Calculated properties

formula; space group; case; functional; remark; net moment [μB per atom]; measured
Al2Mo; Fm-3m, No. 225; on the lattice of Al2Cu; PBEsol; doubtful; 0.12; -
SnReS3Se; P3m1, No. 156; -; rev-vdW-DF2; -; 0.15; -
Ce3In; Pm-3m, No. 221; -; PBE; -; 0.50; -
EuCd; R-3m, No. 166; -; LDA; -; 3.64; -
Heusler Co2MnSi; Fm-3m, No. 225; -; PBEsol; -; 1.25; saturation moment per atom 1.195 μB (single crystal, 5 K, SQUID magnetometry)
BaFe4O6; C2/m, No. 12; -; PBE+U; -; 0.00; -
B2 CuZr; -; +1.6% uniaxial strain along [110]; r2SCAN; doubtful; 0.00; -
Na13AgNi2O9; P3; -; PBE+U; -; 0.16; -
Co2NiPt; I4/mmm, No. 139; -; AM05; -; 1.12; -
Hf3V2N5; Immm, No. 71; -; LAK; -; 0.49; -
TiNbO4; I-4m2, No. 119; -0.8% biaxial strain in the (001) plane; PBE; -; 0.11; -
CsCl-type GdCd; Pm-3m; on the lattice of CaCd; PBE; -; 3.78; -
PrYAl4; F-43m, No. 216; -2% biaxial strain in the (001) plane; PBE; doubtful: the cells may be in different spin or electronic states, so their differences needn't come from the stated change; 0.42; -
SrCoSn2O6; C2/c, No. 15; -; r2SCAN; -; 0.30; -
Au3Fe; C2/m; -; PW91; -; 0.77; Au3Fe (alloy, Fm-3m): saturation moment per atom 0.725 μB
Hf2TiVO8; P2, No. 3; -1.2% uniaxial strain along [010]; PBEsol; -; 0.08; -
CdMnO2; R-3m, No. 166; +2.4% biaxial strain in the (0001) plane; PBE; -; 1.24; -
lacunar spinel V4AlS8; F-43m, No. 216; -; r2SCAN; -; 0.39; -
IrCo5; Amm2, No. 38; +2% biaxial strain in the (100) plane; PBE; -; 1.39; -
Mo3VS8; P-6m2; -4.5% biaxial strain in the (0001) plane, other dimensions held; PBE+D3(BJ); -; 0.02; -
Ag2MnN2; P-3m1; -; PW91; -; 0.50; -
W2CoSi; F-43m, No. 216; -; WC; -; 0.22; -
CdCr2Te4; Fd-3m; -; HSEsol; -; 0.86; -
H4CuO2Cl2; C2/m, No. 12; -; r2SCAN; not the ground state; 0.11; -
NaMnP3O9; P-6c2; -; PBE+U; -; 0.00; -
MnO; R-3m, No. 166; -1.5% biaxial strain in the (0001) plane; PBE; -; 0.00; -
Hf3VS8; P-3m1; -2% biaxial strain in the (0001) plane; LDA; -; 0.08; -
Fe3Co2Pd; P4/mmm, No. 123; -; PBE; -; 2.05; -
Fe2Ni3; R-3m; +0.75% biaxial strain in the (0001) plane; PBEsol; -; 1.36; unstrained Fe0.4Ni0.6 (alloy, Fm-3m): saturation moment per atom 1.5 μB (magnetisation)
SrRuO3; Pm-3m, No. 221; on the lattice of SrHfO3; PBEsol; -; 0.49; unstrained SrRuO3 (orthorhombic perovskite, Pnma): saturation moment per atom 0.28 μB
TaVO5; Pnma, No. 62; -; PBE+U; -; 0.00; -
CoTi; Pm-3m, No. 221; -; LDA; doubtful; 0.00; -